Ti3SiO8 [Cmmm, no. 65], shear strain of +2.4% between the [010] and [100] directions | DFT (PBEsol) | calculated min. direct gap: 1.550 eV
ordered InP0.5As0.5 [P-4m2, no. 115], uniaxial strain ∥ [001]: +2.25%, transverse dimensions constant | PET-OMat-S (machine-learned potential) (remark: without LO-TO splitting) | ω_max(Γ): 274 1/cm
YbMn2Sb2 [P-3m1, no. 164], -1% (0001) biaxial strain | DFT (PBEsol) (remark: 4f moments left out) | largest local spin magnetic moment μ_spin: 3.610 μ_B | strain energy: 1.343 meV per atom | direction-averaged in-plane stress σ_ip (positive for tension): -0.787 GPa; vs experiment: unstrained YbMn2Sb2 (P-3m1): ordered moment 3.6 μB (for Mn, give or take 0.1, by neutron diffraction)
beta-gallium(II) sulfide [P6_3/mmc, no. 194], P63/mmc before relaxation | DFT-LDA | calculated bandgap: 1.33 eV; vs experiment: band gap 2.5 eV
CoPtSi4 [P4/mmm, no. 123] | DFT (PBE) | calculated density: 7.009 g/cm³ | average nearest-neighbor distance: 2.364 Å | lattice parameter a: 3.860 Å | lattice parameter c: 5.825 Å | mean distance between the platinum site and the 8 closest atoms: 2.504 Å
Hf3Zr3C4 [P3m1] | r2SCAN meta-GGA | ΔE_f: -0.91 eV atom⁻¹
Sc2InAlO6 [R3, no. 146], external pressure of 4 GPa | r2SCAN meta-GGA | average volume per atom: 10.9 Å³ per atom
Y3ScCu4 [Im-3m, no. 229], -3% (001) biaxial strain | DFT-LDA (remark: doubtful) | strain energy: 13.60 meV per atom
HfTiSnSiO8 [I-4m2, no. 119], external pressure of 12 GPa | r2SCAN meta-GGA | average volume per atom: 10.8 Å³ per atom
zinc germanium nitride (ZnGeN2) [P2_1/c, no. 14], +1.5% (001) biaxial strain, out-of-plane dimension fixed | DFT (PBEsol) | average nearest-neighbor distance: 1.913 Å | shortest Zn–neighbor distance in the first coordination shell: 1.998 Å | maximum first-shell bond length around zinc: 2.093 Å
K2S2O4ClF [Pm, no. 6], under uniaxial strain of -3% in the [100] direction | DFT (PBEsol) | lattice parameter a: 4.807 Å | unit-cell edge length b: 5.598 Å | lattice parameter c: 7.706 Å | calculated density: 2.176 g/cm³ | average nearest-neighbor distance: 1.887 Å | shortest Cl–neighbor distance in the first coordination shell: 2.510 Å
Ge2PBr, two-dimensional structure, isotropic in-plane strain of +1% | HSE03 | EA: 4.12 eV